Crystal  Symmetry  System  Method  Remark  Result  experiment
monoclinic Sn3PbO4  Cm, monoclinic  -  rev-vdW-DF2  -  hole mass (harmonic mean over directions) 1.106 m_e  -
Sr2FeOsO6  Fm-3m  -  DFT-PBEsol  doubtful: it includes the strain energy of another functional's geometry  formation energy -1.99 eV per atom  -
germanium selenide  -  nanosheet, uniaxial strain of +0.75% parallel to the shortest primitive vector  revTPSS  -  electron affinity 3.35 eV  -
hcp silver  P6_3/mmc, hexagonal  -2% isotropic strain within the (0001) plane  EAM (force field)  -  volume 16.8 Å³ per atom  unstrained Ag (P63/mmc): volume = 17.81 Å³/atom (diffraction)
monoclinic CrMo5W2N8  Pm, monoclinic  -  SevenNet-0 (machine-learned potential)  -  volume 10.1 Å³ per atom  -
hexagonal BiScInI  P-6m2, hexagonal  -  rev-vdW-DF2  -  density 6.326 g/cm³; mean distance to the nearest neighbour 2.962 Å; lattice constant a 3.664 Å; lattice constant c 22.39 Å; mean distance from the Bi site to its 4 nearest neighbours 3.230 Å  -
WVN2  P3m1  -  PET-OMat-S (machine-learned potential)  -  formation energy -0.75 eV per atom  -
β′-ZnCu  -  -  PET-MAD-S 1.6 (machine-learned potential)  -  shear modulus (Hill average) 35.26 GPa; Young's modulus (Hill average) 96.11 GPa; elastic constant C11 123.5 GPa; elastic constant C12 113.4 GPa; elastic constant C44 94.63 GPa; Poisson's ratio (Hill average) 0.363  shear modulus = 36.9 GPa (298 K, Hill average of single-crystal elastic constants, ultrasonic), C11 = 129.1 GPa (single crystal), C12 = 110 GPa (B2, single crystal, 298 K), C44 = 82.4 GPa (experiment), Poisson's ratio = 0.356 (298 K, adiabatic, Hill average of single-crystal elastic constants, ultrasonic); ZnCu (bcc): Young's modulus = 98.067 GPa (polycrystal)
trigonal WVSb2  P-3m1, trigonal  -  DFT-PBE  -  mean Fermi velocity 2.776 10⁵ m/s; spin polarisation near the Fermi level -36.51 %; largest spin moment on one atom 1.622 μB  -
GeSi3O8  C2/m  -  DFT-PBEsol  -  formation energy -2.51 eV per atom  -
monoclinic NbTaZrN3  C2/c, monoclinic  uniaxially strained by +0.5% along [001]  DFT (LDA)  -  volume 10.8 Å³ per atom  -
orthorhombic potassium tritelluride  Pnma, orthorhombic  -  DFT (LDA)  -  volume 35.1 Å³ per atom  volume = 38.32 Å³/atom (diffraction)
rhombohedral ordered AlP0.5As0.5  R3m, rhombohedral  P = 2 GPa  SCAN  -  calculated band gap 1.67 eV  -
rhombohedral Al3NO3  R-3m, rhombohedral  -  DFT-PBE  -  density 3.617 g/cm³; mean distance to the nearest neighbour 1.867 Å; lattice constant a 5.677 Å; lattice constant c 14.11 Å; mean distance from the Al site to its first shell of neighbours 1.933 Å  Al3NO3 (cubic, Fd-3m): density = 3.78 g/cm³ (calculated from lattice parameter)
cubic perovskite barium titanate  -  uniaxially strained by +0.5% along [110]  DFT-PBEsol  -  lowest optical phonon at the zone centre (negative if imaginary) -198.8 cm⁻¹; mean electronic relative permittivity 6.732; long-wavelength refractive index (mean over directions) 2.595  unstrained BaTiO3 (P4mm): electronic permittivity = 5.76 (square of refractive index); unstrained BaTiO3 (cubic perovskite, Pm-3m): refractive index = 2.4 (single crystal, paraelectric phase)
orthorhombic SnPbCsI5  Fmmm, orthorhombic  -  DFT-PBE  doubtful  mean electron effective mass 0.34 electron masses  -
trigonal Al2GaPAs2  P3m1, trigonal  uniaxially strained by -1.5% along [0001]  DFT-PBE  doubtful  static dielectric constant 12.3  -
cubic Mg3Sb  Pm-3m, cubic  -  PET-OMAD-S (machine-learned potential)  -  formation energy -0.21 eV per atom  -
zircon-type scandium phosphate  -  +1% isotropic strain within the (001) plane  DFT-PBEsol  -  static dielectric constant 11.5  -
trigonal Bi2Pb2Ca  P-3m1, trigonal  -  PET-OMAD-S (machine-learned potential)  -  lowest optical phonon at the zone centre (negative if imaginary) 33.53 cm⁻¹  -
cubic Co4WAl  F-43m, cubic  -  MACE-MPA-0 (machine-learned potential)  -  volume 11.6 Å³ per atom  -
BaAl2HfO6  P4/mmm  -  HSE06@PBE  -  calculated band gap 3.84 eV  -
monoclinic AsSbSe2Te  P2/m, monoclinic  -  DFT-HSE06  doubtful: the step to a band edge, which was taken from another method's bands, may not hold here  calculated band gap 0.27 eV  -
hexagonal hafnium carbide  P6_3/mmc, hexagonal  lattice fixed to that of HfN  rev-vdW-DF2  -  density of states within about 0.2 eV of the Fermi level 0.230 states/eV per atom  -